{"formula": "rhombohedral Li4AuInGe2", "sg": "#166", "xc": "PET-OMat-S (machine-learned potential)", "lowest optical phonon at the zone centre (negative if imaginary) [cm⁻¹]": 33.22}
{"formula": "cubic Mn6IrCoN2", "sg": "#225", "xc": "PW91", "density of states within about 0.2 eV of the Fermi level [states/eV per atom]": 1.194, "spin polarisation near the Fermi level [%]": 11.93, "largest spin moment on one atom [μB]": 1.889}
{"formula": "YPd2B2C", "sg": "I4/mmm", "xc": "AM05", "volume [Å³/atom]": 12.4}
{"formula": "cubic VNiSi", "sg": "#216", "xc": "DFT-PBE", "energy of formation [eV/atom]": -0.32}
{"formula": "tetragonal Sn5MgO6", "sg": "#99", "xc": "PET-OMat-S+D3(BJ) (machine-learned potential)", "volume [Å³/atom]": 17.0}
{"formula": "trigonal Lu2MnGeTe5", "sg": "#156", "case": "cell parameters taken from Sc2MnGeTe5", "xc": "DFT-PBEsol", "net moment [μB/atom]": 0.55}
{"formula": "Pu2C3-type La2C3", "case": "(001) biaxial strain, ε∥ = +1.6%, ε⊥ = 0", "xc": "DFT (r2SCAN)", "calculated band gap [eV]": 0.00, "observed": "unstrained La2C3 (I-43d): band gap = 0 eV (a metal, no gap)"}
{"formula": "orthorhombic TaWCN", "sg": "#25", "xc": "SCAN", "calculated band gap [eV]": 0.00}
{"formula": "monoclinic NiPS3", "sg": "#12", "case": "+2.4% uniaxial deformation along [010]", "xc": "DFT (LDA)", "remark": "not the ground state", "density of states within about 0.2 eV of the Fermi level [states/eV per atom]": 0.634, "largest spin moment on one atom [μB]": 0.001, "observed": "unstrained NiPS3 (C2/m): ordered moment = 1.05 μB (for Ni, by neutron diffraction)"}
{"formula": "orthorhombic TaNbSe5", "sg": "#74", "xc": "DFT-PBE", "energy of formation [eV/atom]": -0.43}
{"formula": "trigonal Sn3SeTe2", "sg": "#164", "case": "(0001) biaxial strain, ε∥ = -2.25%, ε⊥ = 0", "xc": "DFT-PBE", "lowest optical phonon at the zone centre (negative if imaginary) [cm⁻¹]": -31.75}
{"formula": "cubic GeTiO3", "xc": "DFT-PBE", "Poisson's ratio (Hill average)": 0.301, "longitudinal speed of sound in a polycrystal [km/s]": 7.796, "transverse speed of sound in a polycrystal [km/s]": 4.157, "elastic Debye temperature [K]": 609.2}
{"formula": "orthorhombic BaSn", "sg": "#63", "xc": "DFT-PBEsol", "energy of formation [eV/atom]": -0.74}
{"formula": "orthorhombic AuIn4", "sg": "#68", "xc": "PBEsol+D3", "density of states within about 0.2 eV of the Fermi level [states/eV per atom]": 0.395}
{"formula": "tetragonal LuTaO4", "sg": "#115", "case": "4.5 GPa", "xc": "DFT-PBEsol", "lattice constant a [Å]": 3.508, "lattice constant c [Å]": 5.171, "density [g/cm³]": 10.96, "mean distance to the nearest neighbour [Å]": 2.065, "shortest distance from O to its first shell of neighbours [Å]": 2.011, "longest distance from O to its first shell of neighbours [Å]": 2.515, "observed": "LuTaO4 (phase not stated) at ambient pressure: density = 9.75 g/cm³"}
{"formula": "TaNbCo6", "sg": "Fm-3m", "xc": "DFT (r2SCAN)", "volume [Å³/atom]": 11.7}
{"formula": "tetragonal HfTi2Fe", "sg": "#123", "xc": "DFT-PBE", "remark": "doubtful: it includes the strain energy of another functional's geometry", "energy of formation [eV/atom]": -0.08}
{"formula": "orthorhombic YMn4Ni", "sg": "#63", "xc": "DFT-PBE", "energy of formation [eV/atom]": 0.17}
{"formula": "rhombohedral Ag2Cu2Al", "sg": "#160", "xc": "DFT-PBE", "volume [Å³/atom]": 15.2}
{"formula": "trigonal CSi3", "sg": "#156", "case": "+0.5% uniaxial deformation along [0001]", "xc": "TPSS", "density of states within about 0.2 eV of the Fermi level [states/eV per atom]": 0.225, "mean Fermi velocity [10⁵ m/s]": 5.248, "energy relative to the unstrained cell [meV/atom]": 0.324, "uniaxial stress, positive in tension [GPa]": 1.382}
{"formula": "Heusler Co2FeSn", "xc": "PET-OMat-S (machine-learned potential)", "energy of formation [eV/atom]": -0.02}
{"formula": "C15 ScAl2", "sg": "#227", "case": "+0.75% uniaxial deformation along [111]", "xc": "DFT-PBEsol", "density of states within about 0.2 eV of the Fermi level [states/eV per atom]": 0.607, "energy relative to the unstrained cell [meV/atom]": 0.498, "uniaxial stress, positive in tension [GPa]": 1.183}
{"formula": "W3SnSSe7", "sg": "P3m1", "case": "-2.4% biaxial strain in the (0001) plane, other dimensions held", "xc": "DFT (LDA)", "density of states within about 0.4 eV of the Fermi level [states/eV per atom]": 0.188}
{"formula": "tetragonal Ru", "sg": "#139", "xc": "DFT-PBE", "density [g/cm³]": 11.77, "mean distance to the nearest neighbour [Å]": 2.662, "lattice constant a [Å]": 3.231, "lattice constant c [Å]": 2.732, "mean distance from the Ru site to its 14 nearest neighbours [Å]": 2.834, "observed": "Ru (hexagonal, P63/mmc): density = 12.4 g/cm³"}